Simulation summary

| crystal | space group | system | theory | remark | result | experiment |
|---|---|---|---|---|---|---|
| 3R-molybdenum(IV) selenide | - | +1.5% uniaxial deformation along [1-100] | DFT-LDA | without LO-TO splitting | ω_max(Γ) 346 cm-1 | MoSe2 (2H, P63/mmc): highest zone-centre phonon = 353 cm⁻¹ (few layers, film, 2 layers, 300 K, confocal Raman) |
| monoclinic Co2AgAl2 | C2/m | - | GGA-PBEsol | - | volume 13.3 Å³ per atom | - |
| tetragonal LiAgGa2S4 | I-42m | - | HSE | - | theoretical minimum direct band gap 2.579 eV | - |
| LiCo2GaO4 | I-42m | - | MACE-MPA-0 (machine-learned potential) | not the ground state | frequency of the lowest Γ-point optical mode (negative values denote imaginary frequencies) 151.0 cm-1 | - |